Simulation summary

We ran self-consistent phonons (a learned potential corrected by PBEsol, on DFT's structure as the potential relaxed it when warm) on PbBr2 (space group P21/m, No. 11) (temperature: 300) and found that its lowest static frequency in the superlattice at 300 K by SCPH in a potential corrected to PBEsol is 16 cm⁻¹, its static frequency of the softest mode that doubles the cell at 300 K by SCPH in a potential corrected to PBEsol is 22 cm⁻¹, its static frequency of the lowest optical mode at Γ at 300 K by SCPH in a potential corrected to PBEsol is 32 cm⁻¹, its anharmonicity σ at 300 K by SCPH as relaxed by a learned potential corrected to PBEsol is 0.37, its volume at 300 K by SCPH in a potential corrected to PBEsol is 33.47 Å³ per atom and its vibrational free energy at 300 K by SCPH in a potential corrected to PBEsol is -82.9 meV per atom. Measurements on PbBr2 (Pnma) find a volume of 30.32 Å³/atom (diffraction). When ZnV2O6 (space group Pbcn) is calculated with r²SCAN, the density is 4.84 g/cm³, the energy above competing phases is 10 meV/atom and the cohesive energy is 5.42 eV/atom. In the lab, ZnV2O6 (C2) shows a density of 4350 kg/m³. When PdCuZn2 (space group Fm-3m, No. 225) is calculated with PBE, the volume is 14 Å³ per atom. When BaSnH (space group P21/m, No. 11) is calculated with r²SCAN, the net moment is 0.0 μB per atom. We ran r²SCAN+rVV10 on Sr5La2O4F8 (space group P-1, No. 2) (spin-unpolarized) and found that its volume is 18 Å³ per atom. We ran r²SCAN on Ba4AgPbP (space group P4/mmm, No. 123) and found that its energy of formation is -0.7 eV per atom. We ran r²SCAN on CdAlSbTe (space group R3m, No. 160) and found that its electronic permittivity by r2SCAN is 9.03. We ran r²SCAN on α-ZrNI (space group Pmmn) and found that its electronic permittivity is 5.96.